First-principles data

Task: estimate the DFT (LDA) result for β-GaN (remark: without LO-TO splitting).
Answer: highest Γ-point phonon frequency 552 1/cm
Experimentally, it has a highest zone-centre phonon of 552 cm⁻¹.

Q: What does DFT-r2SCAN give for RuTa$_2$NbO$_8$ in Cmmm, #65?
A: The near-Fermi-level density of states (DOS, window half-width ≈ 0.4 eV) is 0.188 states/eV per atom.

Q: What does DFT-r2SCAN give for anti-NiAs-type NbN?
A: The single-crystal elastic constant C13 is 164.4 GPa, the single-crystal elastic constant C33 is 666.2 GPa, the single-crystal elastic constant C44 is 210.9 GPa, the Poisson's ratio ν$_H$ in the Hill approximation is 0.238, the polycrystalline P-wave velocity is 8.611 km s⁻¹ and the polycrystalline transverse sound velocity is 5.049 km s⁻¹.
As measured, NbN (hexagonal epsilon-NbN, P63/mmc) has a Poisson's ratio of 0.272 (ceramic, 300 K, ultrasonic interferometry), a longitudinal speed of sound of 8.77 km/s (ceramic, 300 K, ultrasonic interferometry) and a transverse speed of sound of 4.91 km/s (ceramic, 300 K, ultrasonic interferometry).

Q: What does DFT-HSE06 give for CuAlTi$_2$O$_6$ in R3, #146 (-2% uniaxial strain along [1-100])?
A: The calculated direct gap E$_g$,dir is 2.183 eV.

Q: What does SevenNet-l3i5 (machine-learned potential) give for Sr2RuNbO6 in P4/mmm?
A: The B$_0$ is 165 GPa.

Task: estimate the DFT-PBE result for Ga$_3$Al$_3$Sb$_3$Bi$_2$As in Cm, #8 (at 4.5 GPa) (remark: doubtful).
Answer: CBM effective mass 0.03 m_0

Task: estimate the PBE+U result for BaV$_2$Ga$_2$O$_7$ in P1, #1.
Answer: average volume per atom 17.5 Å^3/atom

Q: What does DFT-PBEsol give for Heusler Ni2MnSn in Fm-3m (+1.6% biaxial strain in the (111) plane)?
A: The total magnetic moment per atom is 0.99 Bohr magnetons per atom.
Experimentally, unstrained Ni2MnSn (L2_1 Heusler, Fm-3m) has a saturation moment per atom of 0.995 μB.

Q: What does DFT-PBEsol give for Al$_5$Co$_2$MnNi$_2$ in P4/mmm, #123?
A: The average volume per atom is 11.7 Å^3/atom.

Q: What does MACE-MPA-0 (machine-learned potential) give for Ir4SiGe3 in I4mm?
A: The average volume per atom is 15.2 Å^3/atom.

Task: estimate the SevenNet-0 (machine-learned potential) result for LaTiO2Te in P4/mmm.
Answer: frequency of the lowest Γ-point optical mode (negative values denote imaginary frequencies) -416.2 1/cm

Q: What does DFT (LDA) give for InAl$_2$N$_3$ in Immm, #71?
A: The calculated VBM–CBM gap is 2.37 eV.

Task: estimate the DFT-PBEsol result for GePb$_2$C$_2$ in R3m, #160.
Answer: calculated VBM–CBM gap 0.00 eV

Task: estimate the DFT-PBE result for TiWCu$_3$Ni$_3$ in Pmm2, #25.
Answer: near-Fermi-level density of states (DOS, window half-width ≈ 0.2 eV) 0.861 states/eV per atom

Q: What does DFT-r2SCAN give for Sn2GeSi in Pmm2 (-2% biaxial strain in the (001) plane) (remark: doubtful)?
A: The near-Fermi-level density of states (DOS, window half-width ≈ 0.2 eV) is 0.036 states/eV per atom.

Q: What does MACE-MPA-0 (machine-learned potential) give for Mg$_6$SeTe$_5$ in P3m1, #156 (remark: without LO-TO splitting)?
A: The highest Γ-point phonon frequency is 275 1/cm.

Q: What does PBE+D3(BJ) give for W$_3$MoS$_4$Se$_4$ in Pmm2, #25 (-1% biaxial strain in the (010) plane)?
A: The total energy per atom referenced to zero strain is 3.262 meV/atom and the mean biaxial stress (tension positive) is -2.741 GPa.

Task: estimate the rev-vdW-DF2 result for ScGe$_2$SbS$_5$ in P3m1, #156.
Answer: average volume per atom 21.4 Å^3/atom

Q: What does DFT-HSE06 give for a two-dimensional crystal of Zr$_2$MoTiSe$_8$?
A: The total magnetic moment per atom is 0.04 Bohr magnetons per atom.

Task: estimate the HSE06@PBE result for InAlP2 in P3m1 (on the lattice of InAlAs2).
Answer: calculated VBM–CBM gap 1.66 eV
Experimentally, In0.5Al0.5P (zincblende random alloy, F-43m) has a smallest direct gap of 2.6 eV (film, low-temperature optical absorption).

Task: estimate the PBE+D3(BJ) result for Ga$_4$SeS$_3$ in P3m1, #156.
Answer: harmonic mean of the directional hole effective masses 0.359 m_0

Task: estimate the DFT-PBE result for In$_2$GaAlS$_6$ in R3, #146.
Answer: formation energy per atom -0.63 eV per atom

Task: estimate the GFN1-xTB (tight binding) result for SnGe$_6$Pb in Pm, #6 (remark: without LO-TO splitting).
Answer: highest Γ-point phonon frequency 235 1/cm

Task: estimate the DFT (LDA) result for Na$_2$Mg$_2$CS in P4mm, #99.
Answer: average volume per atom 17.6 Å^3/atom